First-principles data

Measurements on In2O3 (R-3c) find a bulk modulus of 176 GPa (powder, room-temperature X-ray diffraction in a diamond anvil cell). r2SCAN meta-GGA gives corundum-type indium oxide a rate of change of the top mode's frequency with pressure of 5.4 cm-1/GPa, a mode Grüneisen parameter γ(ω_max) of 1.54, a γ_min for phonon modes with ω ≥ 50 cm-1 of 0.65 and a bulk modulus (K) of 174 GPa.

r2SCAN meta-GGA predicts that scheelite lutetium niobate has a rate of change of the top mode's frequency with pressure of 1.8 cm-1/GPa, a mode Grüneisen parameter γ(ω_max) of 0.34, a γ_min for phonon modes with ω ≥ 50 cm-1 of -1.6 and a bulk modulus (K) of 150 GPa.

r2SCAN+U gives Sr3Mo2O7 in Immm a rate of change of the top mode's frequency with pressure of 9.2 cm-1/GPa, a mode Grüneisen parameter γ(ω_max) of 2.13, a γ_min for phonon modes with ω ≥ 50 cm-1 of 0.18 and a bulk modulus (K) of 154 GPa.

r2SCAN meta-GGA gives In2TiO5 (indium titanate) in Pnma a rate of change of the top mode's frequency with pressure of 3.0 cm-1/GPa, a mode Grüneisen parameter γ(ω_max) of 0.67, a γ_min for phonon modes with ω ≥ 50 cm-1 of -0.7 and a bulk modulus (K) of 181 GPa.

r2SCAN meta-GGA predicts that Fe3Pt2 in P4/mmm has a rate of change of the top mode's frequency with pressure of 2.5 cm-1/GPa, a mode Grüneisen parameter γ(ω_max) of 1.70, a γ_min for phonon modes with ω ≥ 50 cm-1 of 1.7 and a bulk modulus (K) of 208 GPa.

r2SCAN+rVV10 gives Sb2Te5 in C2/m a rate of change of the top mode's frequency with pressure of -5.5 cm-1/GPa, a mode Grüneisen parameter γ(ω_max) of -0.17, a γ_min for phonon modes with ω ≥ 50 cm-1 of -1.0 and a bulk modulus (K) of 5.7 GPa.

r2SCAN+U predicts that Mn2HfWO8 in Cmmm has a rate of change of the top mode's frequency with pressure of 3.1 cm-1/GPa, a mode Grüneisen parameter γ(ω_max) of 0.53, a γ_min for phonon modes with ω ≥ 50 cm-1 of -3.9 and a bulk modulus (K) of 140 GPa.

r2SCAN meta-GGA gives ScHf5N6 in C2/m a rate of change of the top mode's frequency with pressure of 3.4 cm-1/GPa, a mode Grüneisen parameter γ(ω_max) of 1.72, a γ_min for phonon modes with ω ≥ 50 cm-1 of 1.4 and a bulk modulus (K) of 270 GPa.

r2SCAN+U predicts that Ba2FeInO5 in Imma has a rate of change of the top mode's frequency with pressure of 5.9 cm-1/GPa, a mode Grüneisen parameter γ(ω_max) of 0.83, a γ_min for phonon modes with ω ≥ 50 cm-1 of -0.31 and a bulk modulus (K) of 107 GPa.

r2SCAN meta-GGA predicts that LaRh2P2 in P4/nmm has a rate of change of the top mode's frequency with pressure of 2.7 cm-1/GPa, a mode Grüneisen parameter γ(ω_max) of 1.17, a γ_min for phonon modes with ω ≥ 50 cm-1 of 0.5 and a bulk modulus (K) of 160 GPa.

r2SCAN meta-GGA predicts that YbPdGa2 in Cmcm has a rate of change of the top mode's frequency with pressure of 4.4 cm-1/GPa, a mode Grüneisen parameter γ(ω_max) of 1.85, a γ_min for phonon modes with ω ≥ 50 cm-1 of 1.5 and a bulk modulus (K) of 89 GPa.

r2SCAN+U gives inverse spinel nickel gallate in Imma a rate of change of the top mode's frequency with pressure of 5.1 cm-1/GPa, a mode Grüneisen parameter γ(ω_max) of 1.49, a γ_min for phonon modes with ω ≥ 50 cm-1 of 0.04 and a bulk modulus (K) of 212 GPa.

r2SCAN meta-GGA gives Zn2SeS in P-4m2 a rate of change of the top mode's frequency with pressure of 5.7 cm-1/GPa, a mode Grüneisen parameter γ(ω_max) of 1.43, a γ_min for phonon modes with ω ≥ 50 cm-1 of -0.8 and a bulk modulus (K) of 71 GPa.

r2SCAN meta-GGA gives TiNiSi-type MnCoSi a rate of change of the top mode's frequency with pressure of 3.7 cm-1/GPa, a mode Grüneisen parameter γ(ω_max) of 1.37, a γ_min for phonon modes with ω ≥ 50 cm-1 of 0.4 and a bulk modulus (K) of 162 GPa.

r2SCAN meta-GGA gives Ba5Nb4O15 in P-3m1 a rate of change of the top mode's frequency with pressure of 4.1 cm-1/GPa, a mode Grüneisen parameter γ(ω_max) of 0.59, a γ_min for phonon modes with ω ≥ 50 cm-1 of 0.22 and a bulk modulus (K) of 121 GPa.

r2SCAN meta-GGA predicts that FeCoAs in P-62m (remark: In frozen waves, with the same functional and other k-points, the mode nearest to the one at 20 cm⁻¹ lies at 40, so that frequency is doubtful) has a rate of change of the top mode's frequency with pressure of 3.6 cm-1/GPa, a mode Grüneisen parameter γ(ω_max) of 1.91, a γ_min for phonon modes with ω ≥ 50 cm-1 of 1.1 and a bulk modulus (K) of 160 GPa.